DFT results

NiAs-type MgSe | DFT-PBEsol | volume 20 Å³/atom
Ca₂TlIO₆ [R3, No. 146] | MACE-MPA-0 (machine-learned potential) | formation energy -1.7 eV/atom
CaInSCl [R3m, No. 160] | DD-PBE0 | theoretical band gap 3.4 eV
Ta₂Nb₅ [I4/mmm, No. 139] | DFT (r2SCAN) | density of states within about 0.2 eV of the Fermi level 1.404 states/eV per atom
ordered Mg₀.₈Zn₀.₂Se [R3m, No. 160], at 6 GPa | DFT (r2SCAN) | static dielectric constant 7
KBa₂O₆At [R3̄, No. 148] | LAK | hole mass (harmonic mean over directions) 2.281 m_e
Zn4SSe2Te [Pmm2], +2.4% shear strain between [100] and [010] | DFT (r2SCAN) | energy relative to the unstrained cell 0.799 meV/atom | shear stress 0.458 GPa
BaRaSe₂ [P4/mmm, No. 123], 1 + 1 superlattice | LAK | volume 40 Å³/atom
AuNi₃ [Pm3̄m, No. 221] | hybrid DFT (HSE06) | theoretical band gap 0.0 eV
NbNi2 [Cmcm], +1.6% biaxial strain in the (001) plane, other dimensions held | hybrid DFT (HSE06) (remark: doubtful) | theoretical band gap 0.0 eV
rutile-type IrO₂, +3.38% shear strain between [100] and [001] | DFT (r2SCAN) | density of states within about 0.2 eV of the Fermi level 0.481 states/eV per atom | energy relative to the unstrained cell 4.404 meV/atom | shear stress 3.937 GPa
Li₃PSe₄ [P4̄3m, No. 215] | DFT (LDA) | theoretical smallest direct gap 1.902 eV
TiSiC₂ [P4̄m2, No. 115], at 5 GPa | DFT-PBEsol (remark: doubtful: two programs disagree under PBEsol) | lattice thermal conductivity along the c axis at 300 K 42.30 W/(m K)
CaZrO₃ [R3c, No. 161] | DFT-PBEsol | elastic Debye temperature 573.8 K
BeZn₃Te₄ [R3m, No. 160], +4.5% shear strain between [1-100] and [0001] | DFT-PBEsol | energy relative to the unstrained cell 4.062 meV/atom | shear stress 1.106 GPa
ordered In₀.₂₅Al₀.₇₅Sb [Pmm2, No. 25] | HISS | theoretical smallest direct gap 1.909 eV
spinel ZnGa₂O₄, -1.5% uniaxial strain along [111], other dimensions held | r2SCAN+D3(BJ)-ATM | theoretical band gap 3.4 eV
KAuSe [Cmcm, No. 63] | DFT-PBEsol | volume 29 Å³/atom; vs observed: volume 29.27 Å³/atom (diffraction)
Co₂PdAl₃ [P3̄m1, No. 164] | DFT (LDA) | net magnetic moment 0.0 μB/atom
ordered Mg₀.₄Zn₀.₆Te [I4̄m2, No. 119], +1.5% uniaxial strain along [110] | DFT (r2SCAN) | theoretical band gap 2.0 eV
MnP-type NiSi [Pnma], -1% biaxial strain in the (100) plane | PBEsol+DMFT | largest lasting moment of a d shell in the paramagnet 0.000 μB | largest instantaneous moment of a d shell 0.971 μB | mass enhancement of the quasiparticles 1.100
In2Se [P-3m1] | vdW-DF3-opt1 (remark: without LO-TO splitting) | highest zone-center phonon frequency 124 cm-1
Ru₂Si [Fm3̄m, No. 225] | DFT-PBEsol | formation energy -0.1 eV/atom
NaSr₂AcTe₂Se₂ [P2/m, No. 10], +3% uniaxial strain along [010], other dimensions held | DFT-PBEsol (remark: doubtful) | mean electronic relative permittivity 6.041 | long-wavelength refractive index (mean over directions) 2.458